Calculated properties

PBEsol run on SrCaGa2H2F8 in I4/mmm, +2% biaxial strain in the (100) plane finished: c = 6.747 Å, density = 3.669 g/cc, average nearest-neighbor distance = 1.935 Å, shortest center-to-vertex distance in the F coordination polyhedron = 1.931 Å, largest F–ligand distance in the first coordination shell = 1.935 Å, out-of-plane strain normal to (100) = -1.362 %
GFN1-xTB (tight binding) run on WMo₃S₅Se₃ in Pm, +1% uniaxial strain along [010] (remark: doubtful: it relaxed to a cell whose proportions differ from the given one's by over 8%) finished: E(ε) − E(0) = 0.810 meV per atom, uniaxial stress (+ tensile, − compressive) = 1.393 GPa
PBEsol run on CdZnTe₂ in P3m1, +0.75% uniaxial strain along [11-20] finished: avg. transverse strain εT = -0.231 %
PET-OMat-S (machine-learned potential) run on HfTiVN₃ in P3m1 finished: B0 = 238 GPa
PET-MAD-S 1.6 (machine-learned potential) run on TaSi3C4 in P3m1 finished: C44 = 96.46 GPa, Hill-averaged Poisson ratio = 0.235, polycrystalline longitudinal sound velocity = 8.225 km s⁻¹, isotropic aggregate VS = 4.843 km s⁻¹, Debye characteristic temperature from elastic data = 712.5 K
PBEsol+D3 run on CdZnS2 in R3m finished: GH = 23.40 GPa, Young's modulus (Voigt–Reuss–Hill average) = 63.76 GPa, C11 = 110.5 GPa, C12 = 57.81 GPa, C13 = 57.29 GPa
MACE-MPA-0 (machine-learned potential) run on MgSiO3 in C2/m finished: V/N = 10 Å³/atom [lab value: MgSiO3 (Pbca): volume = 10.43 Å³/atom (diffraction)]
PBE+U run on SrCoSn₂O₆ in C2/c finished: largest local spin magnetic moment μ_spin = 2.710 Bohr magnetons
PBEsol run on Hf₂Se₃S, 2D sheet, +1.6% uniaxial strain along a shortest lattice vector, other dimensions held finished: direction-averaged hole mass mh (harmonic mean) = 0.189 m₀, E(ε) − E(0) = 1.898 meV per atom, in-plane uniaxial stress (+ tensile, − compressive) = 1.170 N/m
PBE run on Au₄In₃Sn in Pmm2, -3.6% uniaxial strain along [001] finished: theoretical energy gap = 0.0 eV
MACE-MPA-0+D3(BJ) (machine-learned potential) run on GaS, 2D sheet finished: in-plane ⟨Y2D⟩ = 85.34 N/m
r2SCAN run on Sr₂MgIrO₆ in Fm-3m (remark: not the ground state) finished: largest local spin magnetic moment μ_spin = 1.163 Bohr magnetons
PBE+D3(BJ) run on SbSI in Pnma, +2.25% uniaxial strain along [001] finished: effective mass of electrons = 0.34 m₀
r2SCAN run on rock-salt GaAs in Fm-3m finished: formation enthalpy = -0.1 eV/atom [lab value: GaAs (F-43m): formation enthalpy = -71 kJ/mol (298 K)]
PBE run on HgTe in P6₄22 finished: min. optical phonon freq. at Γ (imag. as negative) = -26.95 cm-1
PBE run on beta′-AgZn in Pm-3m, -2% biaxial strain in the (001) plane finished: N(E) within ~0.2 eV of EF = 0.249 states/eV per atom, ⟨vF⟩ = 14.01 10⁵ m/s, half-trace of the in-plane stress tensor (compression negative) = -0.689 GPa